{"compound": "NbMo6Cr", "space_group": "Cmmm", "method": "PBEsol", "near-Fermi-level density of states (DOS, window half-width ≈ 0.2 eV) [states/eV per atom]": 0.636, "G_VRH [GPa]": 117.9, "Hill-averaged Young's modulus [GPa]": 307.8, "ν_VRH": 0.306, "longitudinal sound speed in the polycrystalline material [km/s]": 6.522, "isotropic aggregate V_S [km/s]": 3.451}
{"compound": "SnY4S7", "space_group": "P-3m1", "method": "HSE06", "calculated minimum direct band gap [eV]": 2.115}
{"compound": "SnPt2Se6", "space_group": "C2/m, No. 12", "method": "PET-MAD-S 1.6+D3(BJ) (machine-learned potential)", "bulk modulus B_0 [GPa]": 39}
{"compound": "Rb2NaFeBr6", "space_group": "Immm, No. 71", "system": "++− spin pattern", "method": "optPBE-vdW", "largest local magnetic moment (spin contribution) [Bohr magnetons]": 3.744, "total energy with respect to the ferromagnetically initialised state [meV per Fe atom]": -20.73}
{"compound": "θ-Al2O3", "space_group": "C2/m, No. 12", "system": "+3.6% uniaxial deformation along [100], cell otherwise fixed", "method": "PBEsol", "CBM effective mass [m_e]": 0.36}
{"compound": "C12F8N4S2", "space_group": "C2/m, No. 12", "system": "P = 3 GPa", "method": "PBE0", "calculated E_g [eV]": 1.33}
{"compound": "FeSi", "space_group": "P63/mmc", "system": "started as NiAs type", "method": "WC", "remark": "doubtful", "largest local magnetic moment (spin contribution) [Bohr magnetons]": 0.340}
{"compound": "Ag3Pd5", "space_group": "Cm, No. 8", "method": "r²SCAN+D3(BJ)", "near-Fermi-level density of states (DOS, window half-width ≈ 0.2 eV) [states/eV per atom]": 0.849}
{"compound": "YCsO2", "space_group": "P63/mmc, No. 194", "method": "HSE06", "ρ_calc [g/cm³]": 5.131, "⟨d_NN⟩ [Å]": 2.410, "a-axis length [Å]": 3.547, "unit cell dimension c [Å]": 15.08, "average Cs-site bond length (2 nearest neighbors) [Å]": 2.678}
{"compound": "Sc5P4S", "space_group": "I4/mmm, No. 139", "system": "P = 6 GPa", "method": "HSE06", "calculated E_g [eV]": 0.00}
{"compound": "Mg6Pd2AlGa", "space_group": "Pmm2", "method": "PBEsol", "mean atomic volume [Å³ per atom]": 18.9}
{"compound": "Cu3TaS3Te", "space_group": "R3m", "method": "r2SCAN", "CBM effective mass [m_e]": 1.16}
{"compound": "CdZn5SSe5", "space_group": "P3m1, No. 156", "method": "PBEsol", "G_VRH [GPa]": 25.77, "Hill-averaged Young's modulus [GPa]": 68.21, "C11 [GPa]": 100.1, "C12 [GPa]": 49.78, "C13 [GPa]": 39.85}
{"compound": "PNi2GaO6", "space_group": "R3, No. 146", "method": "HSE06", "mean atomic volume [Å³ per atom]": 8.9}
{"compound": "LaScAl2O6", "space_group": "P4/mmm, No. 123", "system": "sheared by +2.25% between the [100] and [001] axes", "method": "mBJ", "calculated minimum direct band gap [eV]": 2.793}
{"compound": "AuCuIn2Bi4", "space_group": "P3m1, No. 156", "system": "biaxial ε_∥ = -0.5%, (0001) plane", "method": "PBEsol", "mean atomic volume [Å³ per atom]": 26.7}
{"compound": "Hf2Zr2Pt3Au", "space_group": "P1, No. 1", "method": "PET-MAD-S 1.6 (machine-learned potential)", "E_f [eV/atom]": -0.83}
{"compound": "WS2", "system": "sheet, -0.5% biaxial strain in its plane", "method": "GLLB-SC", "calculated E_g [eV]": 2.49}
{"compound": "anti-CdI2-type Ti2O", "space_group": "P-3m1, No. 164", "system": "under uniaxial strain of -1% in the [1-100] direction", "method": "GFN1-xTB (tight binding)", "calculated E_g [eV]": 0.00}
{"compound": "SrZn2InGe", "space_group": "I4mm, No. 107", "method": "WC", "calculated E_g [eV]": 0.00}
{"compound": "CoCu", "space_group": "Pm-3m, No. 221", "method": "mBEEF", "remark": "doubtful: the cell isn't fully relaxed", "E_f [eV/atom]": 0.29}
{"compound": "Y4InS3", "space_group": "I4/mmm, No. 139", "method": "HSE06", "E_f [eV/atom]": -1.75}
{"compound": "Mo3S4Se2", "space_group": "P3m1, No. 156", "method": "r²SCAN+D3(BJ)", "ρ_calc [g/cm³]": 5.503, "⟨d_NN⟩ [Å]": 2.443, "a-axis length [Å]": 3.211, "unit cell dimension c [Å]": 19.40, "average Mo-site bond length (6 nearest neighbors) [Å]": 2.443}
{"compound": "ScNbO4", "space_group": "Cmmm, No. 65", "system": "under uniaxial strain of -0.8% in the [100] direction", "method": "HLE16", "calculated E_g [eV]": 2.16, "experiment": "unstrained ScNbO4 (monoclinic wolframite-type, P2/c): band gap 4.8 eV (powder, UV-vis diffuse reflectance)"}
{"compound": "LuCuAl4Ge2", "space_group": "R-3m, No. 166", "method": "PBEsol", "mean atomic volume [Å³ per atom]": 18.1}
{"compound": "PbGeSi4N8", "space_group": "I-4, No. 82", "method": "GFN1-xTB (tight binding)", "remark": "without LO-TO splitting", "ω_max(Γ) [cm-1]": 870}
{"compound": "LaLuN2", "space_group": "P4/mmm, No. 123", "method": "r2SCAN", "near-Fermi-level density of states (DOS, window half-width ≈ 0.2 eV) [states/eV per atom]": 0.039, "G_VRH [GPa]": 98.09, "Hill-averaged Young's modulus [GPa]": 241.6, "C11 [GPa]": 273.3, "C12 [GPa]": 83.59, "C13 [GPa]": 88.54}
{"compound": "TiCoNi2Ge2", "space_group": "P4mm, No. 99", "method": "optB86b-vdW", "net spin moment [μB per atom]": 0.31}
{"compound": "NbWMoS6", "space_group": "P3m1, No. 156", "method": "HSE06", "remark": "doubtful: it includes the strain energy of another functional's geometry", "E_f [eV/atom]": -0.98}
{"compound": "1T-TiS2", "system": "under uniaxial strain of +1% in the [0001] direction", "method": "r²SCAN+D3(BJ)", "energy difference ΔE with respect to the unstrained lattice [meV/atom]": 0.071, "σ_uniaxial (tensile > 0) [GPa]": 0.415}
{"compound": "Pt2B", "space_group": "P4/mmm, No. 123", "method": "HSE06", "calculated E_g [eV]": 0.00}
{"compound": "Sr3HfTiO7", "space_group": "I4mm, No. 107", "system": "biaxial ε_∥ = +2.25%, (110) plane", "method": "r2SCAN", "energy difference ΔE with respect to the unstrained lattice [meV/atom]": 11.71, "mean in-plane stress (negative in compression) [GPa]": 5.992}